Calculated properties

CsKNa2Au4 in Pmmm, 2 + 2 superlattice
functional: GGA-PBE
V/N: 28.9 Å³ per atom

Al2Ga2P3As in Amm2, 1 + 1 superlattice
functional: GGA-PBE
V/N: 21.5 Å³ per atom

HfNbCN in P3m1
functional: r2SCAN+rVV10
V/N: 11.4 Å³ per atom

PdAuBi8 in C222
functional: MACE-MPA-0 (machine-learned potential)
V/N: 29.6 Å³ per atom

NbTaScLaO₈ in #8, superlattice with 1/1 periodicity
functional: GGA-PBEsol
V/N: 13.3 Å³ per atom

Sn₃S₂Se in #164
functional: GGA-PBE
V/N: 25.9 Å³ per atom

Ir4Pd3Au3 in Pmmn, 2 + 2 superlattice
functional: MACE-MPA-0 (machine-learned potential)
V/N: 15.6 Å³ per atom

In2NSb in P-4m2
functional: optB88-vdW
V/N: 25.3 Å³ per atom

AuCoFe₂ in #47
functional: EAM (force field)
remark: doubtful: it relaxed to a cell whose proportions differ from the given one's by over 8%
V/N: 12.8 Å³ per atom

ordered Al₀.₅Ga₀.₅P in #156, superlattice with 1/1 periodicity
functional: PET-OMat-S (machine-learned potential)
V/N: 20.9 Å³ per atom

ordered Ga₀.₅Al₀.₅As in #26
functional: GGA-PBEsol
V/N: 23.0 Å³ per atom

SiGe in I-4m2, 3 + 3 superlattice
functional: Tersoff (force field)
V/N: 21.3 Å³ per atom

PdGe in #194
functional: r²SCAN
V/N: 16.9 Å³ per atom
expt.: PdGe (Pnma): volume 15.75 Å³/atom (diffraction)

SnTiSi₂Ge₄ in #111, superlattice with 1/1 periodicity
functional: GFN1-xTB (tight binding)
V/N: 24.1 Å³ per atom

AlB2-type TiB₂ in #191
functional: PET-OMat-S (machine-learned potential)
V/N: 8.6 Å³ per atom
expt.: volume 8.59 Å³/atom (diffraction)

ordered Sr₃Sn₀.₅Ge₀.₅O in #123, superlattice with 1/1 periodicity
functional: GGA-PBEsol
V/N: 25.7 Å³ per atom

Ti₆BSi₂ in #189
functional: PET-OMAD-S (machine-learned potential)
V/N: 14.3 Å³ per atom
expt.: volume 14.86 Å³/atom (diffraction)

ZnAgMn₆C₂ in #123
functional: PET-OMat-S (machine-learned potential)
V/N: 11.7 Å³ per atom

ordered HgTe₀.₅Se₀.₅ in #156, superlattice with 1/1 periodicity
functional: GGA-PBE
V/N: 33.9 Å³ per atom

In₂CuAg₅ in #25
functional: PET-MAD-S 1.6 (machine-learned potential)
V/N: 17.6 Å³ per atom

ordered CuAl₀.₅In₀.₅O₂ in #156, superlattice with 1/1 periodicity
functional: GGA-PBE
V/N: 12.1 Å³ per atom

HgCuLi₂Sb₂ in #156, superlattice with 3/3 periodicity
functional: SevenNet-0 (machine-learned potential)
V/N: 21.4 Å³ per atom

ordered YHf₀.₅Ti₀.₅C₄ in #47, superlattice with 1/1 periodicity
functional: GGA-PBEsol
V/N: 9.7 Å³ per atom

Sn₂Pt₃TeS in #160
functional: GGA-PBEsol
remark: doubtful: it relaxed to a cell whose proportions differ from the given one's by over 8%
V/N: 20.4 Å³ per atom